Simulation summary

- W₅N₆ (P6₃/mcm, hexagonal), interstitial B atom: DFT (r2SCAN) (remark: with one N atom pushed out of its site) B binding energy (one added atom) -2.57 eV, relaxation volume Ω_rel of an interstitial boron atom 10.8 Å3
- SnIr₄Mg₃ (Im3̄m, cubic): DFT (r2SCAN) elastic shear modulus 98 GPa, Young's modulus 249 GPa
- wurtzite-stannite HgCu₂SiS₄: the study of doping limits (r²SCAN+rVV10, against HSE06's band edges) n-type doping limit below the CBM 0.735 eV, Fermi-level limit for hole doping, measured upward from the top of the valence band 0.14 eV
- HgCN₅H₂ (P2₁/c, monoclinic): r²SCAN+rVV10 average volume per atom 11.8 Å3/atom; vs experimental value: volume = 12.14 Å³/atom (298 K, diffraction)
- CuTeSe (P2₁3, cubic), (210) slab: r²SCAN+rVV10 WF 5.04 eV
- half-Heusler ZnLiAs (F4̄3m, cubic): hybrid DFT (HSE06) net magnetic moment μ 0.00 Bohr magnetons per atom
- Bi4Ge3O12 (I-43d): r²SCAN+rVV10 bulk elastic modulus 64 GPa
- scheelite-type ScVO4 (I41/a), Mg on Sc's site: r²SCAN, against HSE06's band edges donor transition level below the conduction band minimum 3.06 eV, energy separation between the deepest defect level and the nearest band edge 0.92 eV, acceptor energy level E_A measured from the top of the valence band 0.92 eV
- antifluorite K₂O: DFT (r2SCAN) average volume per atom 21.5 Å3/atom; vs experimental value: volume = 22.22 Å³/atom (diffraction)
- In₂CuLiTe₄ (I4̄, tetragonal): DFT (r2SCAN) formation energy per atom -0.57 eV/atom
- InTa₃ (Pm3̄n, cubic), (210) slab: DFT (r2SCAN) WF 4.26 eV
- Pd₄Fe (P4/mmm, tetragonal): DFT (r2SCAN) formation energy per atom -0.13 eV/atom
- Al₃Ni₂₀B₆ (Fm3̄m, cubic), (111) slab: the study of adsorption in HSE06 (starting from r²SCAN's structures) energy of chlorine adsorption with the Heyd–Scuseria–Ernzerhof (HSE06) functional -1.686 eV
- ZnCu₂Zr (Fm3̄m, cubic), (221) slab: DFT (r2SCAN) surface formation energy 1.97 J/m²
- AlMg₂AgSe₄ (I4̄2m, tetragonal): DFT (r2SCAN) average volume per atom 25.4 Å3/atom
- Co₇Mn (Fm3̄m, cubic), (331) slab: DFT (r2SCAN) surface formation energy 2.61 J/m²